{"compound": "Cu₂ZnPbS₄", "space_group": "I-42m", "method": "PET-OMAD-S (machine-learned potential)", "formation energy [eV/atom]": -0.4}
{"compound": "AlIrF₆", "space_group": "R-3", "method": "DFT (LDA)", "formation energy [eV/atom]": -2.6}
{"compound": "ZnHgGe₂O₆", "space_group": "R3", "method": "DFT-PBEsol", "formation energy [eV/atom]": -1.3}
{"compound": "Ca₄RuN₄", "space_group": "P-1", "method": "DFT-r2SCAN", "formation energy [eV/atom]": -0.8}
{"compound": "CdHgZn₃S₃Te₂", "space_group": "Cm", "method": "DFT-PBEsol", "formation energy [eV/atom]": -0.5}
{"compound": "lutetium orthophosphate", "space_group": "P4/nbm", "method": "MACE-MPA-0 (machine-learned potential)", "formation energy [eV/atom]": -3.0, "experiment": "LuPO4 (I41/amd): formation enthalpy = -1956 kJ/mol, or -3.378 eV/atom (powder, 298.15 K, oxide-melt solution calorimetry)"}
{"compound": "Cs₂Au₂Te₅Se", "space_group": "C2", "method": "PET-OMat-S (machine-learned potential)", "formation energy [eV/atom]": -0.5}
{"compound": "GaAl₄P₄Sb", "space_group": "R3m", "method": "DFT (LDA)", "formation energy [eV/atom]": -0.5}
{"compound": "Ga₂Al₂AsBi₃", "space_group": "P3m1", "method": "DFT-HSE06", "remark": "doubtful: it includes the strain energy of another functional's geometry", "formation energy [eV/atom]": -0.1}
{"compound": "CoNiB₂", "space_group": "Pmn2₁", "method": "DFT-PBEsol", "formation energy [eV/atom]": -0.4}
{"compound": "LiAg₂NbSe₄", "space_group": "P-42m", "method": "LAK", "formation energy [eV/atom]": -0.7}
{"compound": "Hg₃CdSe₂Te₂", "space_group": "Pmm2", "method": "DFT-PBEsol", "formation energy [eV/atom]": -0.2}
{"compound": "Pb₃CdSe₄", "space_group": "R-3m", "method": "DFT-r2SCAN", "formation energy [eV/atom]": -0.7}
{"compound": "La₂SnSe", "space_group": "P4/mmm", "method": "DFT-PBEsol", "formation energy [eV/atom]": -1.4}
{"compound": "bismuth selenide iodide", "space_group": "C2/m", "method": "rev-vdW-DF2", "formation energy [eV/atom]": -0.6, "experiment": "BiSeI (Pnma): formation enthalpy = -0.3538 eV/atom (powder, 298 K, EMF with an ionic-liquid electrolyte)"}
{"compound": "Pt3Au2", "space_group": "P-3m1", "method": "DFT (LDA)", "formation energy [eV/atom]": 0.1}
{"compound": "ordered FeSn₁.₅Si₀.₅", "space_group": "I4mm", "method": "DFT-r2SCAN", "formation energy [eV/atom]": 0.2}
{"compound": "TiV3Ru4", "space_group": "Im-3m", "method": "DFT-r2SCAN", "formation energy [eV/atom]": -0.4}
{"compound": "ordered GaAs₀.₈Sb₀.₂", "space_group": "R3m", "method": "revTPSS", "remark": "doubtful: it includes the strain energy of another functional's geometry", "formation energy [eV/atom]": -0.2}
{"compound": "Ga₂AlAsN₂", "space_group": "P3m1", "method": "DFT-PBEsol", "formation energy [eV/atom]": -0.4}
{"compound": "MgAu₂SiTe₄", "space_group": "I-42m", "method": "DFT-PBEsol", "formation energy [eV/atom]": -0.2}
{"compound": "B₄PAs₂Sb", "space_group": "R3m", "method": "DFT-HSE06", "formation energy [eV/atom]": 0.0}
{"compound": "RuNiGaSi", "space_group": "Pmmm", "method": "DFT-r2SCAN", "formation energy [eV/atom]": -0.4}
{"compound": "MgCdHgSe₃", "space_group": "Imm2", "method": "PBEsol+D3(BJ)", "remark": "doubtful: it includes the strain energy of another functional's geometry", "formation energy [eV/atom]": -0.6}